Computed values

## intermetallic Ru4CoNiAl6 in Cmmm
PBEsol results
unit-cell edge length a: 4.115 Å
b: 12.36 Å
unit cell dimension c: 5.987 Å
ρ_calc: 7.461 g/cc
mean nearest-neighbour (NN) spacing: 2.518 Å
smallest first-neighbour distance of nickel: 2.546 Å

## Ag2P2S3Te3 in Cm
PBEsol results
unit-cell edge length a: 11.22 Å
b: 7.533 Å
unit cell dimension c: 6.423 Å
ρ_calc: 5.328 g/cc
mean nearest-neighbour (NN) spacing: 2.300 Å
lattice parameter β (conventional cell): 119.7 deg

## Sc4InN5 (scandium indium nitride) in C2/m, -1% [100] uniaxial strain
PBEsol results
unit-cell edge length a: 10.43 Å
b: 3.198 Å
unit cell dimension c: 7.783 Å
ρ_calc: 5.335 g/cc
mean nearest-neighbour (NN) spacing: 2.204 Å
smallest first-neighbour distance of scandium: 2.183 Å

## hexagonal WSi2 in P6222, -2% biaxial strain in the (11-20) plane
r²SCAN results
unit-cell edge length a: 4.525 Å
unit cell dimension c: 6.481 Å
ρ_calc: 10.25 g/cc
mean nearest-neighbour (NN) spacing: 2.518 Å
smallest first-neighbour distance of tungsten: 2.527 Å
longest W–neighbour distance in the first coordination sphere: 2.682 Å
experimental value: unstrained WSi2 (CrSi2 type (C40), P6222): density 10.12 g/cm³ (X-ray density); unstrained WSi2 (CrSi2 type, hexagonal, P6222): a = 4.614, c = 6.414 Å (300 K)

## intermetallic HfIr3 in Pm-3m
PBE results
unit-cell edge length a: 3.964 Å
ρ_calc: 20.12 g/cc
mean nearest-neighbour (NN) spacing: 2.803 Å
experimental value: a = 3.926 Å (diffraction)

## hcp aluminum in P6_3/mmc, (0001) biaxial strain, ε = +1%
PBEsol results
unit-cell edge length a: 2.856 Å
unit cell dimension c: 4.685 Å
ρ_calc: 2.708 g/cc
mean nearest-neighbour (NN) spacing: 2.856 Å
smallest first-neighbour distance of aluminum: 2.856 Å
longest Al–neighbour distance in the first coordination sphere: 2.865 Å
experimental value: unstrained Al (Fm-3m): density 2698 kg/m³ (293 K)

## Ca2Ge2Se3Te3 in Cm
PBEsol results
unit-cell edge length a: 16.26 Å
b: 4.792 Å
unit cell dimension c: 7.213 Å
ρ_calc: 5.084 g/cc
mean nearest-neighbour (NN) spacing: 2.731 Å
lattice parameter β (conventional cell): 100.8 deg

## Ge2SiC in Pmm2
PBEsol results
unit-cell edge length a: 3.344 Å
b: 3.801 Å
unit cell dimension c: 10.49 Å
ρ_calc: 4.618 g/cc
mean nearest-neighbour (NN) spacing: 2.160 Å
smallest first-neighbour distance of carbon: 1.919 Å

## In3N2P in Cm
PBE results
unit-cell edge length a: 14.00 Å
b: 3.773 Å
unit cell dimension c: 9.020 Å
ρ_calc: 5.849 g/cc
mean nearest-neighbour (NN) spacing: 2.255 Å
lattice parameter β (conventional cell): 106.0 deg

## ZrVC2 (zirconium vanadium carbide) in R-3m
PBE results
unit-cell edge length a: 3.144 Å
unit cell dimension c: 15.34 Å
ρ_calc: 6.306 g/cc
mean nearest-neighbour (NN) spacing: 2.184 Å

## Cs2CuAlBr6 (cesium copper aluminum bromide) in Fm-3m
PBE results
unit-cell edge length a: 10.67 Å
ρ_calc: 4.565 g/cc
mean nearest-neighbour (NN) spacing: 2.836 Å

## orthorhombic perovskite BTO
PBEsol results
unit-cell edge length a: 3.961 Å
b: 5.684 Å
unit cell dimension c: 5.706 Å
ρ_calc: 6.028 g/cc
mean nearest-neighbour (NN) spacing: 2.071 Å
experimental value: a = 3.99, b = 5.669, c = 5.682 Å (diffraction, on the paper's own axes); BaTiO3 (tetragonal, P4mm): density 6.01 g/cm³ (single crystal)

## VSn2Se6 (vanadium tin selenide) in P-3m1
PBE+D3(BJ) results
unit-cell edge length a: 3.731 Å
unit cell dimension c: 17.47 Å
ρ_calc: 6.011 g/cc
mean nearest-neighbour (NN) spacing: 2.654 Å
smallest first-neighbour distance of tin: 2.703 Å
longest Sn–neighbour distance in the first coordination sphere: 2.703 Å

## MgSiO3 in Cm
r²SCAN results
unit-cell edge length a: 12.78 Å
b: 2.789 Å
unit cell dimension c: 5.833 Å
ρ_calc: 3.287 g/cc
mean nearest-neighbour (NN) spacing: 1.734 Å
lattice parameter β (conventional cell): 102.7 deg
experimental value: MgSiO3 (phase not stated): density 3.19 g/cm³ (monoclinic)

## intermetallic Sr2Rh3Ni6 in R-3c
PBE results
unit-cell edge length a: 7.944 Å
unit cell dimension c: 19.99 Å

## Hf2Zr3O10 (hafnium zirconium oxide) in R-3m, (0001) biaxial strain, ε = +2%
PBEsol results
unit-cell edge length a: 3.641 Å
unit cell dimension c: 42.70 Å
ρ_calc: 8.033 g/cc
mean nearest-neighbour (NN) spacing: 2.155 Å
smallest first-neighbour distance of oxygen: 2.136 Å
longest O–neighbour distance in the first coordination sphere: 2.217 Å

## Li2HfWO6 (lithium hafnium tungsten oxide) in R3
PBE results
unit-cell edge length a: 5.211 Å
unit cell dimension c: 13.96 Å
ρ_calc: 7.168 g/cc
mean nearest-neighbour (NN) spacing: 1.966 Å

## wurtzite GaP in P63mc
r²SCAN results
unit-cell edge length a: 3.842 Å
unit cell dimension c: 6.337 Å
ρ_calc: 4.128 g/cc
mean nearest-neighbour (NN) spacing: 2.358 Å
smallest first-neighbour distance of gallium: 2.358 Å
longest Ga–neighbour distance in the first coordination sphere: 2.369 Å
experimental value: GaP (F-43m): density 4.13 g/cm³ (theoretical density); GaP (P63mc): a = 3.842, c = 6.335 Å (nanostructure, synchrotron X-ray diffraction)

## Ta9Co2S6 (tantalum cobalt sulfide) in P-62m, (0001) biaxial strain, ε = +1.5%
PBE results
unit-cell edge length a: 10.43 Å
unit cell dimension c: 3.304 Å
ρ_calc: 10.34 g/cc
mean nearest-neighbour (NN) spacing: 2.470 Å
smallest first-neighbour distance of tantalum: 2.425 Å
longest Ta–neighbour distance in the first coordination sphere: 2.559 Å

## LuGaO3 in P63/mmc
PBEsol results
unit-cell edge length a: 3.418 Å
unit cell dimension c: 11.56 Å
ρ_calc: 8.310 g/cc
mean nearest-neighbour (NN) spacing: 1.980 Å
smallest first-neighbour distance of gallium: 1.907 Å
longest Ga–neighbour distance in the first coordination sphere: 1.973 Å
experimental value: LuGaO3 (phase not stated): density 8.8 g/cm³

## intermetallic Ni5AuSn2 in Amm2, -3% [010] uniaxial strain
PBEsol results
unit-cell edge length a: 4.348 Å
b: 5.317 Å
unit cell dimension c: 9.215 Å
ρ_calc: 11.35 g/cc
mean nearest-neighbour (NN) spacing: 2.572 Å
smallest first-neighbour distance of nickel: 2.560 Å

## LaTiNO2 in Pmma
r²SCAN results
unit-cell edge length a: 5.621 Å
b: 3.854 Å
unit cell dimension c: 5.682 Å
ρ_calc: 6.279 g/cc
mean nearest-neighbour (NN) spacing: 2.083 Å

## ScAlN2 in P3m1
PBEsol results
unit-cell edge length a: 3.327 Å
unit cell dimension c: 5.118 Å
ρ_calc: 3.383 g/cc
mean nearest-neighbour (NN) spacing: 1.940 Å
smallest first-neighbour distance of nitrogen: 1.882 Å
longest N–neighbour distance in the first coordination sphere: 2.147 Å

## Nb2O5 in Pmm2
PBEsol results
unit-cell edge length a: 3.808 Å
b: 7.314 Å
unit cell dimension c: 6.184 Å
ρ_calc: 5.125 g/cc
mean nearest-neighbour (NN) spacing: 1.917 Å
minimum pair distance r_min around Nb sites: 1.882 Å
experimental value: Nb2O5 (monoclinic): density 4.6 g/cm³

## SrFeCrF7 (strontium iron chromium fluoride) in C2/c
PBE+U results
unit-cell edge length a: 9.367 Å
b: 9.417 Å
unit cell dimension c: 7.400 Å
lattice parameter β (conventional cell): 125.8 deg

## In2SbI in P63mc, +1% biaxial strain in the (0001) plane
PBE+D3(BJ) results
unit-cell edge length a: 4.639 Å
unit cell dimension c: 17.44 Å
ρ_calc: 4.888 g/cc
mean nearest-neighbour (NN) spacing: 2.941 Å
smallest first-neighbour distance of iodine: 3.152 Å
longest I–neighbour distance in the first coordination sphere: 3.152 Å

## SrCaCd4Sb4 (strontium calcium cadmium antimonide) in P-3m1, (0001) biaxial strain, ε = -1%
PBEsol results
unit-cell edge length a: 4.627 Å
unit cell dimension c: 15.34 Å
ρ_calc: 6.214 g/cc
mean nearest-neighbour (NN) spacing: 2.930 Å
smallest first-neighbour distance of calcium: 3.202 Å
longest Ca–neighbour distance in the first coordination sphere: 3.202 Å

## NbTi3O8 (niobium titanium oxide) in C222, (001) biaxial strain, ε = -0.5%
PBE results
unit-cell edge length a: 5.438 Å
b: 9.676 Å
unit cell dimension c: 5.497 Å
ρ_calc: 4.185 g/cc
mean nearest-neighbour (NN) spacing: 1.967 Å
smallest first-neighbour distance of oxygen: 1.946 Å

## In6GaSbAs6 in R3m, at 1.5 GPa
r²SCAN results
unit-cell edge length a: 4.289 Å
unit cell dimension c: 73.47 Å
ρ_calc: 5.661 g/cc
mean nearest-neighbour (NN) spacing: 2.598 Å
smallest first-neighbour distance of indium: 2.623 Å
longest In–neighbour distance in the first coordination sphere: 2.812 Å

## bismuth antimonate (BiSbO4) in P2_1/c, (001) biaxial strain, ε = -3%
PBEsol results
unit-cell edge length a: 5.570 Å
b: 8.323 Å
unit cell dimension c: 7.898 Å
ρ_calc: 7.570 g/cc
mean nearest-neighbour (NN) spacing: 2.013 Å
smallest first-neighbour distance of oxygen: 1.909 Å

## intermetallic FeCo6Pt in P4/mmm, (110) biaxial strain, ε = +1.5%
PBEsol results
unit-cell edge length a: 3.570 Å
unit cell dimension c: 7.215 Å
ρ_calc: 10.92 g/cc
mean nearest-neighbour (NN) spacing: 2.492 Å
smallest first-neighbour distance of platinum: 2.492 Å
longest Pt–neighbour distance in the first coordination sphere: 2.576 Å

## WMoN2 (tungsten molybdenum nitride) in Pmm2, +0.75% [100] uniaxial strain
r²SCAN results
unit-cell edge length a: 2.882 Å
b: 2.864 Å
unit cell dimension c: 4.961 Å
ρ_calc: 12.48 g/cc
mean nearest-neighbour (NN) spacing: 2.172 Å
smallest first-neighbour distance of molybdenum: 2.188 Å